Computed values

Crystal; Symmetry; Case; Functional; Remark; Result; lab value
Ge7STe6; No. 166; -; optB88-vdW; doubtful: the gap is so narrow that the bands may be inverted; hole mass (harmonic mean over directions) 0.020 m_e; -
Ta2VFeCo2; No. 12; -; DFT-PBEsol; -; density of states within about 0.2 eV of the Fermi level 1.131 states/eV per atom; -
HfSn2S4Se2; No. 8; -; r2SCAN+D3(BJ); -; "shortest distance from S to its first shell of neighbours 2.518 Å; longest distance from S to its first shell of neighbours 2.679 Å"; -
SnO2; Pbca; +1.5% biaxial strain in the (001) plane; CAM-B3LYP; -; volume 12 Å³/atom; unstrained SnO2 (P42/mnm): volume = 11.92 Å³/atom (diffraction)
Y2ScPt6Pd3; C2/m; +1.5% biaxial strain in the (010) plane; PET-MAD-S 1.6 (machine-learned potential); -; volume 17 Å³/atom; -
Cd2Si2P3As; No. 5; -; DFT-HSE06; -; computed band gap 1.9 eV; -
AlGaSbBi; No. 24; -; DFT (LDA); -; "energy of mixing from Ga2SbBi and Al2SbBi in the P-4m2 structure 4.524 meV/atom; shear modulus (Hill average) 29.49 GPa; Young's modulus (Hill average) 74.15 GPa; highest zone-centre vibration of the computed cell 307.9 cm⁻¹; Poisson's ratio (Hill average) 0.257; longitudinal speed of sound in a polycrystal 3.863 km/s"; -
MnPt8; I4/mmm; -; DFT-HSE06; -; "density of states within about 0.2 eV of the Fermi level 0.552 states/eV per atom; spin polarisation near the Fermi level 1.20 %; largest spin moment on one atom 4.324 μB"; -